DFT-LDA gives ScAlO3 (R32) (-1.2% uniaxial strain along [0001]) a calculated minimum direct energy gap of 4.243 eV.
SCAN gives GaAl3PAs3 (Cm) (+1.6% uniaxial strain along [010]) a calculated minimum direct energy gap of 1.677 eV.
revPBE predicts that trigonal HgPb2STe2 (P3m1) has a calculated minimum direct energy gap of 0.692 eV.
HSE06@PBE predicts that trigonal Mo2S3Se (P3m1) (+1% uniaxial strain along [11-20]) has a calculated minimum direct energy gap of 1.896 eV.
HSE06@PBE predicts that tetragonal ZnMg2O3 (I4/mmm) (+3% shear strain between [001] and [110]) has a calculated minimum direct energy gap of 4.982 eV.
rev-vdW-DF2 gives HfTiS4 (P-3m1) (+2% biaxial strain in the (0001) plane, other dimensions held) a calculated minimum direct energy gap of 0.346 eV.
HSE03 predicts that orthorhombic Ti3ZrO8 (C222) (+2.4% biaxial strain in the (010) plane, other dimensions held) has a calculated minimum direct energy gap of 3.331 eV.
r2SCAN meta-GGA predicts that a sheet of SnS has a calculated minimum direct energy gap of 2.041 eV.
optB86b-vdW gives InGaN2 (R3m) a calculated minimum direct energy gap of 0.149 eV. When In0.5Ga0.5N (alloy, wurtzite, P63mc) is measured, the band gap is 1.75 eV (film, 295 K, optical absorption).
HSE06@PBE gives InAl2BP4 (P3m1) (-0.75% uniaxial strain along [0001]) a calculated minimum direct energy gap of 0.919 eV.
HSE06 hybrid DFT gives rhombohedral TaBiSr2O6 (R-3) a calculated minimum direct energy gap of 3.450 eV.
revPBE predicts that CuBiTeSe (Pmc21) (+2% biaxial strain in the (100) plane) (remark: doubtful: the gap is so narrow that the bands may be crossed or inverted) has a calculated minimum direct energy gap of 0.633 eV.